Simulation summary

ordered In0.2Sc0.2Al0.6N [R3m], keeping the InGaAl3N5 lattice
functional: r²SCAN
static dielectric constant: 9.5

bismuth selenide (Bi2Se3) [P21/m], under biaxial strain of -4.5% in the (100) plane
functional: r²SCAN
static dielectric constant: 42.5
experimental value: unstrained Bi2Se3 (rhombohedral tetradymite, R-3m): static permittivity 113 (in the basal plane)